Simulation summary

At the PBE level, O₆Sc₂SnSr in R32 shows a mean electron mass of 0.41 m_e. According to WC, PbGeBr4 in C2/m (on the lattice of PbGeCl4) has a mean electron mass of 0.33 m_e. At the MACE-MPA-0 (machine-learned potential) level, NiSi₈Ti₇ in Cm (+0.8% biaxial strain parallel to (100)) shows an energy relative to the unstrained cell of 1.306 meV/atom and a mean in-plane stress, positive in tension of 1.801 GPa. At the HSE06 level, a nanosheet of copper iodide shows an electron affinity of 2.3 eV. Experimentally, NiSi (Pnma) has a formation enthalpy of -0.435 eV/atom (298 K). According to PBE, MnP-type nickel monosilicide in Pnma has an energy of formation of -0.5 eV/atom. At the GFN1-xTB (tight binding) level, Bi₂Se in P3̄m1 (+3% biaxial strain parallel to (101̄0)) (remark: doubtful: the cells may differ in a second way, such as a distortion that only some of them made, so their differences needn't come from the stated change) shows a volume of 30 Å³/atom. When unstrained SrS (Fm-3m) is measured, the band gap is 4.32 eV (an indirect gap, at an unstated temperature). At the GW (G0W0@PBEsol) level, NaCl-type strontium sulfide (+3% [001] uniaxial strain, lateral dimensions fixed) shows a computed band gap of 4.0 eV. At the r²SCAN level, cubic CuLaO₃ (initialized in Pm-3m symmetry) shows a density of states within about 0.2 eV of the Fermi level of 0.220 states/eV per atom and an energy relative to the R-3c structure of 16.77 meV/atom. According to PET-OMat-S (machine-learned potential), C₆Si₅Sn in P3m1 has an elastic constant C44 of 136.2 GPa. At the r²SCAN level, Nb₂Ru₂TaW in P4mm (+1.5% biaxial strain parallel to (110)) shows a strain normal to the (110) plane of -1.538 %. According to PBEsol, palladium diarsenide in C2/c has a hole mass (harmonic mean over directions) of 0.187 m_e. At the PBEsol level, TaV4WC6 in P-6 shows a density of states within about 0.4 eV of the Fermi level of 0.841 states/eV per atom. At the PBE level, Ga₃In₄P₇ in R3m shows a hole mass (harmonic mean over directions) of 0.140 m_e. According to PBE, Hf₃N₄Ti in I4/mmm (+2.4% biaxial strain parallel to (001)) has a density of states within about 0.2 eV of the Fermi level of 0.375 states/eV per atom and a mean in-plane stress, positive in tension of 13.20 GPa. At the BLYP level, PZT 50/50 in P4mm (remark: doubtful: it relaxed to a cell whose proportions differ from the given one's by over 8%) shows a computed smallest direct gap of 2.780 eV. According to PBE, AsCaMn₂P in P3m1 (remark: doubtful) has a density of states within about 0.2 eV of the Fermi level of 0.303 states/eV per atom. According to PBEsol, C₂GeSi₃ in Imm2 (uniaxially strained by +1.6% along [100]) has a volume of 13 Å³/atom. According to PBE, FeNiO₂ in Fd3̄m (remark: not the ground state; doubtful) has a density of states within about 0.4 eV of the Fermi level of 0.857 states/eV per atom, a spin polarisation near the Fermi level of -82.63 %, a largest spin moment on one atom of 3.685 μB and an energy relative to the R-3m order of -67.97 meV/atom. According to PET-OMat-S (machine-learned potential), Mg₃SeTe₂ in C222 has a volume of 28 Å³/atom. At the Stillinger-Weber (force field) level, zinc blende ZnS in F4̄3m (+1% biaxial strain parallel to (001)) shows an energy relative to the unstrained cell of 1.014 meV/atom and a mean in-plane stress, positive in tension of 0.813 GPa. According to PBE, FeGaO₆Sb₂ in R3 (remark: doubtful: the k-points may have missed a band edge, or a crossing of bands) has a hole mass (harmonic mean over directions) of 1.971 m_e. At the PBEsol level, MoHf2C3 in P63mc (+4.5% uniaxial strain along [11-20]) shows a density of states within about 0.4 eV of the Fermi level of 0.637 states/eV per atom, an energy relative to the unstrained cell of 4.588 meV/atom and a uniaxial stress, positive in tension of 2.124 GPa. According to PBE, AuIn₂Sb₂ in P3̄m1 (at p = 2 GPa) (remark: doubtful) has a shortest distance from Au to its first shell of neighbours of 2.843 Å and a longest distance from Au to its first shell of neighbours of 2.862 Å. According to PET-OMat-S (machine-learned potential), In₂LaNi in Cmmm (remark: without LO-TO splitting) has a top optical phonon of 229 cm-1.